Computed values

* strontium orthostannate (Sr2SnO4) (Pbam): DFT (r2SCAN) calculated band gap 3.10 eV; vs experiment: Sr2SnO4 (Cmce): optical gap 4.6 eV (roughly, at an unstated temperature, by optical absorption)